Simulation summary

Calculations on ordered In₀.₇₅Ga₀.₂₅P (R3m) (-1.5% uniaxial strain parallel to [0001]) with PBEsol yield a mean transverse strain of 0.363 %.
With PET-OMat-S (machine-learned potential), we obtain for NiPdCoRu (Pmmm) a volume of 12.8 Å³/atom.
With SevenNet-0 (machine-learned potential), we obtain for Ti₂HfN₃ (I4/mmm) a volume of 10.4 Å³/atom.
With MACE-MPA-0 (machine-learned potential), we obtain for MgHg3SeTe3 (P4/mmm) a bulk modulus of 44 GPa.
Calculations on Al₂KRbF₈ (Cmmm) with HSE06@PBE yield a calculated band gap of 9.42 eV.
With PET-OMAD-S (machine-learned potential), we obtain for Ti2MoRu3 (P4/mmm) an elastic constant C44 of 107.2 GPa, a Poisson's ratio (Hill average) of 0.312, a longitudinal speed of sound in a polycrystal of 6.194 km/s, a transverse speed of sound in a polycrystal of 3.235 km/s and an elastic Debye temperature of 445.3 K.
With PBE, we obtain for Mo₄ZrHfN₆ (P3m1) a volume of 10.7 Å³/atom.
Calculations on Al₂Cu₅Ni (R-3m) with WC yield a volume of 11.9 Å³/atom.
With PET-OMat-S (machine-learned potential), we obtain for CdLa₄OS₆ (P6₃mc) a volume of 22.8 Å³/atom.
With EAM (force field), we obtain for CuNi₂W (Fm-3m) a lowest optical phonon at the zone centre (negative if imaginary) of 177.8 cm⁻¹.
In experiments on Fe2K3O4 (Fddd), the volume is 16.22 Å³/atom (diffraction). Calculations on Fe₂K₃O₄ (Fdd2) with PBE+U yield a volume of 16.8 Å³/atom.
With PBE, we obtain for ordered NiGe₀.₅Si₀.₅ (P2₁) (-2.4% biaxial strain parallel to (001)) a density of states within about 0.2 eV of the Fermi level of 0.375 states/eV per atom.
Calculations on InAlO₃ (R3c) with PBEsol (remark: without LO-TO splitting) yield a top optical phonon of 676 cm-1.
With SevenNet-l3i5 (machine-learned potential), we obtain for NbTaK₂O₆ (Amm2) a volume of 13.4 Å³/atom.
With PBEsol, we obtain for Al₂NiRu (P4/mmm) (remark: doubtful: it includes the strain energy of another functional's geometry) an energy of formation of -0.68 eV/atom.
With PW91, we obtain for SrKI₃ (P4/mbm) a calculated smallest direct gap of 3.588 eV.
With PBE, we obtain for Ni₅Pt₄Fe₂Mn (Pmm2) (+2% biaxial strain parallel to (100)) a density of states within about 0.4 eV of the Fermi level of 0.895 states/eV per atom, a spin polarisation near the Fermi level of -28.77 % and a largest spin moment on one atom of 3.426 μB.
With PBEsol+U, we obtain for MgCdCr4Se8 (F-43m) (spins alternating (001) planes) (remark: doubtful: it includes the strain energy of another functional's geometry) an energy relative to the ferromagnetic start of 63.52 meV per Cr atom.
With TPSS, we obtain for a sheet of HgBr₂ a hole mass (harmonic mean over directions) of 1.311 m_e.
With PBEsol, we obtain for In₂CdSe₄ (I-42m) (+2.4% biaxial strain parallel to (001)) a volume of 28.6 Å³/atom.
With LDA (VWN), we obtain for TaW₂N₃ (Immm) a density of states within about 0.4 eV of the Fermi level of 0.474 states/eV per atom.
With PET-OMat-S (machine-learned potential), we obtain for ZnHgCdTe₃ (Imm2) (remark: without LO-TO splitting) a top optical phonon of 164 cm-1.
Calculations on InScGeS (P3m1) with vdW-DF-cx yield a density of states within about 0.2 eV of the Fermi level of 0.227 states/eV per atom and a mean Fermi velocity of 2.811 10⁵ m/s.
Calculations on TaC (P6₃/mmc) with PBEsol yield a density of states within about 0.2 eV of the Fermi level of 0.415 states/eV per atom.
In experiments on GaN (P63mc), the volume is 11.52 Å³/atom (diffraction). Calculations on β-GaN with GFN1-xTB (tight binding) yield a volume of 12.9 Å³/atom.
Calculations on Mo₃NbSe₈ (Pmm2) (+1.5% uniaxial strain parallel to [001]) with PW91 yield a density of states within about 0.4 eV of the Fermi level of 0.269 states/eV per atom.
Calculations on Ti₂ZrN₃ (P-3m1) with PET-OMat-S (machine-learned potential) (remark: without LO-TO splitting) yield a top optical phonon of 553 cm-1.
Calculations on NaAsF₆ (R-3) with r2SCAN+rVV10+SOC yield a calculated smallest direct gap of 6.263 eV.
With PBEsol, we obtain for ScKNa₂F₆ (Fm-3m) a density of 2.324 g/cm³, a mean distance to the nearest neighbour of 2.272 Å, a lattice constant a of 8.868 Å and a mean distance from the K site to its 6 nearest neighbours of 2.435 Å.
Measurements on unstrained W0.5Mo0.5Se2 (alloy, P63/mmc) find a smallest direct gap of 1.56 eV (optical absorption at room temperature). Calculations on ordered W₀.₅Mo₀.₅Se₂ (Pmmn) (+0.5% uniaxial strain parallel to [010]) with HSE06+D3(BJ)-ATM yield a calculated smallest direct gap of 1.605 eV.
Calculations on InZnAg₆ (P4/mmm) with PBE yield a volume of 18.0 Å³/atom.
Calculations on La2YLuO6 (P3m1) (-2.25% biaxial strain in the (0001) plane, other dimensions held) with B3LYP yield a calculated smallest direct gap of 6.284 eV.